DFT results

r2SCAN run on orthorhombic RuPt4NiSi4 [Amm2], +0.5% uniaxial strain along [100] finished: lattice constant a = 7.382 Å, lattice constant b = 3.175 Å, lattice constant c = 12.18 Å, density = 12.24 g/cm³, mean distance to the nearest neighbour = 2.436 Å, shortest distance from Ru to its first shell of neighbours = 2.383 Å
r2SCAN run on orthorhombic MgTi2O4 [Cmcm] finished: lattice constant a = 2.879 Å, lattice constant b = 9.580 Å, lattice constant c = 9.919 Å, density = 4.469 g/cm³, mean distance to the nearest neighbour = 2.028 Å, shortest distance from Mg to its first shell of neighbours = 2.058 Å; vs experiment: MgTi2O4 (spinel, Fd-3m): density = 4.05 g/cm³ (pycnometry)
r2SCAN run on triclinic CaMgMo2N6 [P1], +2% biaxial strain in the (010) plane finished: lattice constant a = 3.511 Å, lattice constant b = 5.649 Å, lattice constant c = 7.544 Å, density = 3.946 g/cm³, mean distance to the nearest neighbour = 1.824 Å, shortest distance from Ca to its first shell of neighbours = 2.397 Å
HSE06 run on tetragonal RbCl2 [I4/mmm], +1.5% biaxial strain in the (110) plane finished: lattice constant a = 4.659 Å, lattice constant c = 22.00 Å, density = 2.175 g/cm³, mean distance to the nearest neighbour = 2.753 Å, shortest distance from Cl to its first shell of neighbours = 2.043 Å, longest distance from Cl to its first shell of neighbours = 2.941 Å
r2SCAN run on rhombohedral ordered Sn0.4Si0.2Ge0.4 [R3m], -2.4% biaxial strain in the (0001) plane finished: lattice constant a = 4.128 Å, lattice constant c = 52.89 Å, density = 5.244 g/cm³, mean distance to the nearest neighbour = 2.523 Å, shortest distance from Si to its first shell of neighbours = 2.396 Å, longest distance from Si to its first shell of neighbours = 2.574 Å
r2SCAN run on orthorhombic ordered Ag2In0.5Ga0.5 [Cmcm], -0.5% biaxial strain in the (100) plane finished: lattice constant a = 8.673 Å, lattice constant b = 10.94 Å, lattice constant c = 4.546 Å, density = 9.488 g/cm³, mean distance to the nearest neighbour = 2.786 Å, shortest distance from Ga to its first shell of neighbours = 2.650 Å
r2SCAN run on tetragonal Ti4O5 [I4/m], -2% biaxial strain in the (001) plane finished: lattice constant a = 6.464 Å, lattice constant c = 4.179 Å, density = 5.163 g/cm³, mean distance to the nearest neighbour = 2.002 Å, shortest distance from Ti to its first shell of neighbours = 1.972 Å, longest distance from Ti to its first shell of neighbours = 2.110 Å; vs experiment: unstrained Ti4O5 (tetragonal, I4/m): a = 6.632, c = 4.156 Å (phase stable below 720 C, X-ray diffraction)
r2SCAN run on Mg2CdZnO4 [P3m1] finished: lattice constant a = 3.325 Å, lattice constant c = 10.75 Å, density = 4.685 g/cm³, mean distance to the nearest neighbour = 1.990 Å, shortest distance from Zn to its first shell of neighbours = 1.965 Å, longest distance from Zn to its first shell of neighbours = 2.003 Å
r2SCAN run on trigonal Co3Ag4Cu5 [P3m1] finished: lattice constant a = 2.669 Å, lattice constant c = 26.09 Å, density = 9.553 g/cm³, mean distance to the nearest neighbour = 2.551 Å
r2SCAN run on rhombohedral Sc4InAl2N7 [R-3m], at 4.5 GPa finished: lattice constant a = 3.103 Å, lattice constant c = 53.00 Å, density = 5.033 g/cm³, mean distance to the nearest neighbour = 2.177 Å, shortest distance from Al to its first shell of neighbours = 2.106 Å, longest distance from Al to its first shell of neighbours = 2.126 Å
HSE06+D3 run on rhombohedral sulphur [R-3], +2.25% biaxial strain in the (0001) plane finished: lattice constant a = 11.17 Å, lattice constant c = 4.478 Å, density = 1.982 g/cm³, mean distance to the nearest neighbour = 2.045 Å, shortest distance from S to its first shell of neighbours = 2.045 Å, longest distance from S to its first shell of neighbours = 2.045 Å; vs experiment: unstrained S (epsilon rhombohedral (S6 rings), R-3): density = 2.14 g/cm³; unstrained S (rhombohedral, R-3): a = 10.9, c = 4.27 Å
HSE06 run on SrAu2GeO4 [I222], -3% uniaxial strain along [010] finished: lattice constant a = 5.736 Å, lattice constant b = 6.419 Å, lattice constant c = 7.281 Å, density = 7.659 g/cm³, mean distance to the nearest neighbour = 1.935 Å, shortest distance from Au to its first shell of neighbours = 2.060 Å
r2SCAN run on Sn3Si2GeN8 [Cm], at 10 GPa finished: lattice constant a = 10.23 Å, lattice constant b = 5.976 Å, lattice constant c = 5.905 Å, density = 6.713 g/cm³, mean distance to the nearest neighbour = 1.888 Å, shortest distance from Ge to its first shell of neighbours = 1.903 Å
r2SCAN run on Sr2ZrPt3Sb4 [P-4m2], -1.2% biaxial strain in the (001) plane finished: lattice constant a = 4.559 Å, lattice constant c = 11.61 Å, density = 9.211 g/cm³, mean distance to the nearest neighbour = 2.873 Å, shortest distance from Pt to its first shell of neighbours = 2.678 Å, longest distance from Pt to its first shell of neighbours = 2.831 Å
PBEsol run on monoclinic Fe3CoMn2 [C2/m], +0.8% biaxial strain in the (001) plane (remark: doubtful) finished: lattice constant a = 7.858 Å, lattice constant b = 3.462 Å, lattice constant c = 4.898 Å, density = 8.902 g/cm³, mean distance to the nearest neighbour = 2.421 Å, shortest distance from Fe to its first shell of neighbours = 2.428 Å
r2SCAN run on tetragonal pentaniobium trisilicide [I4/mcm], at 4 GPa finished: lattice constant a = 6.546 Å, lattice constant c = 11.80 Å, density = 7.207 g/cm³, mean distance to the nearest neighbour = 2.550 Å, shortest distance from Nb to its first shell of neighbours = 2.573 Å, longest distance from Nb to its first shell of neighbours = 3.230 Å; vs experiment: Nb5Si3 (I4/mcm) at ambient pressure: density = 7.16 g/cm³; Nb5Si3 (α, Cr5B3 type, I4/mcm) at ambient pressure: a = 6.571, c = 11.889 Å
r2SCAN run on trigonal ordered Ta0.5Nb0.5C [P-3m1], at 16 GPa finished: lattice constant a = 3.623 Å, lattice constant c = 8.727 Å, density = 9.969 g/cm³, mean distance to the nearest neighbour = 2.092 Å, shortest distance from C to its first shell of neighbours = 2.092 Å, longest distance from C to its first shell of neighbours = 2.194 Å
r2SCAN run on orthorhombic LuFeGe2 [Cmcm], -3% biaxial strain in the (001) plane finished: lattice constant a = 3.929 Å, lattice constant b = 16.30 Å, lattice constant c = 4.216 Å, density = 9.254 g/cm³, mean distance to the nearest neighbour = 2.430 Å, shortest distance from Lu to its first shell of neighbours = 2.968 Å
r2SCAN run on GaBi [I4/m] finished: lattice constant a = 11.36 Å, lattice constant c = 3.239 Å, density = 8.857 g/cm³, mean distance to the nearest neighbour = 2.905 Å, shortest distance from Bi to its first shell of neighbours = 3.002 Å, longest distance from Bi to its first shell of neighbours = 3.904 Å
r2SCAN run on SnGe4Si [P3m1] finished: lattice constant a = 4.087 Å, lattice constant c = 10.05 Å, density = 4.994 g/cm³, mean distance to the nearest neighbour = 2.462 Å
r2SCAN run on YCoIr4 [Cmmm], at 2.5 GPa finished: lattice constant a = 5.305 Å, lattice constant b = 8.684 Å, lattice constant c = 4.217 Å, density = 15.67 g/cm³, mean distance to the nearest neighbour = 2.574 Å, shortest distance from Co to its first shell of neighbours = 2.469 Å
r2SCAN run on tetragonal Ti4Mn3Fe [P4/mmm] finished: lattice constant a = 2.954 Å, lattice constant c = 11.86 Å, density = 6.615 g/cm³, mean distance to the nearest neighbour = 2.559 Å, shortest distance from Mn to its first shell of neighbours = 2.556 Å, longest distance from Mn to its first shell of neighbours = 2.567 Å
HSE06+D3 run on C4H10N2O2 [Pnma] finished: lattice constant a = 9.360 Å, lattice constant b = 9.255 Å, lattice constant c = 7.810 Å, density = 1.160 g/cm³, mean distance to the nearest neighbour = 1.111 Å, shortest distance from O to its first shell of neighbours = 1.262 Å; vs experiment: a = 10.051, b = 9.213, c = 7.795 Å (293 K, diffraction, on the paper's own axes)
HSE06 run on monoclinic Pb2CdZnSe4 [Pm], at 1 GPa finished: lattice constant a = 6.527 Å, lattice constant b = 4.175 Å, lattice constant c = 9.064 Å, density = 6.107 g/cm³, mean distance to the nearest neighbour = 2.600 Å, shortest distance from Zn to its first shell of neighbours = 2.473 Å